crystal, space group, system, observed, theory, remark, result
S₂Zr, -, two-dimensional structure, -, rSCAN, -, VBM depth below vacuum 6.7 eV
WSe2, -, "sheet, +3% biaxial strain in its plane", -, Stillinger-Weber (force field), without LO-TO splitting, top zone-centre optical mode 364 cm⁻¹
Heusler LiPd2Ge, Fm-3m, -, -, r²SCAN, -, density of states within about 0.2 eV of the Fermi energy 0.418 states/eV per atom; average band velocity magnitude at E_F 7.727 10⁵ m/s
orthorhombic AlNb, "Cmmm, No. 65", -, -, MS2, -, density of states within about 0.2 eV of the Fermi energy 0.433 states/eV per atom; average band velocity magnitude at E_F 5.648 10⁵ m/s
tetragonal AgBiO₂, "P4mm, No. 99", -, -, r²SCAN, -, electron effective mass 0.46 m_e
TiSiO4, Cmmm, -0.5% biaxial strain in the (001) plane, -, PET-OMat-S (machine-learned potential), -, lowest optical phonon frequency at Γ (imaginary shown as negative) 94.89 cm⁻¹
orthorhombic Ge₂N₂O, "Cmc2₁, No. 36", +1.6% biaxial strain parallel to (001), -, GGA-PBEsol, -, strain-induced change in total energy 3.960 meV per atom; average of the two in-plane principal stresses (tension taken as positive) 3.248 GPa
tetragonal Al₂KZn₂, "I4/mmm, No. 139", -, -, PET-OMat-S (machine-learned potential), doubtful: it relaxed to a cell whose proportions differ from the given one's by over 8%, atomic volume 23 Å^3/atom
In3AlP4, P-43m, -1.2% biaxial strain in the (001) plane, "In3AlP4 (alloy, P63mc): band gap 2.05 eV (nanostructure, 300 K, cathodoluminescence)", GW (G0W0 from PBEsol), -, calculated energy gap 1.8 eV
S₃Sb₂, -, two-dimensional structure, -, r2SCAN+D3(BJ), -, E_vac − E_CBM 4.9 eV
hexagonal BaSe₃V, -, -, -, GGA-PBEsol, -, density of states within about 0.2 eV of the Fermi energy 0.787 states/eV per atom; spin polarization around the Fermi energy 69.94 %; largest single-site spin moment (m_max) 1.048 Bohr magnetons
rock-salt GeSe, Fm-3m, -, "a = 5.73 Å (high-temperature cubic B1); GeSe (orthorhombic, Pnma): density 5.6 g/cm³ (298 K)", GGA-PBE, -, cell length a 5.654 Å; crystallographic density D_x 5.571 g/cm³; avg. NN distance r_NN 2.827 Å
orthorhombic NbO₅Ta, "Pmc2₁, No. 26", -2.25% biaxial strain parallel to (001), -, GLLB-SC, -, calculated energy gap 5.2 eV
MnTiO3, R3c, -, -, BLYP, -, net spin moment 0.0 Bohr magnetons per atom
half-Heusler BiNiY, "F4̄3m, No. 216", -, -, LDA, -, atomic volume 21 Å^3/atom
cubic CsN₁₂RbW₄, "F4̄3m, No. 216", -, -, PET-OMAD-S (machine-learned potential), without LO-TO splitting, top zone-centre optical mode 859 cm⁻¹
PbGa2ZrO6, R32, -, -, GGA-PBE, -, calculated energy gap 1.9 eV
orthorhombic AsGaInSb, "Pmm2, No. 25", +3% biaxial strain parallel to (001), -, GGA-PBEsol, -, cell length a 4.415 Å; unit cell dimension b 4.456 Å; unit-cell parameter c 5.930 Å; crystallographic density D_x 5.426 g/cm³; avg. NN distance r_NN 2.612 Å; smallest first-neighbour distance of arsenic 2.556 Å
cubic Si, "Ia3̄, No. 206", external pressure of 3 GPa, "Si (Si-III (gamma), cubic, Ia-3): density 2.559 g/cm³ (metastable, after pressure release); Si (dense form, cubic, Ia-3) at ambient pressure: a = 6.64 Å", GGA-PBE, -, cell length a 6.582 Å; crystallographic density D_x 2.616 g/cm³; avg. NN distance r_NN 2.339 Å; smallest first-neighbour distance of silicon 2.339 Å; maximum distance from Si to its first-shell neighbors 2.364 Å; ΔV/V_0 -3.559 %
InSbSeTe2, -, "sheet, -1% biaxial strain in its plane", -, LDA, "doubtful: the k-points may have missed a band edge, or a crossing of bands", calculated energy gap 0.5 eV
InAlO3, R3, -, -, SevenNet-l3i5 (machine-learned potential), -, E_form -2.2 eV atom⁻¹
rhombohedral NiPb₃Te₄, "R3m, No. 160", -, -, rev-vdW-DF2, -, atomic volume 31 Å^3/atom
tetragonal Ge₂O₆SnTi, "P4/mmm, No. 123", -, -, GGA-PBEsol, -, E_form -1.6 eV atom⁻¹
trigonal GaSb₂Sc, "P3m1, No. 156", -, -, GGA-PBEsol, without LO-TO splitting, top zone-centre optical mode 251 cm⁻¹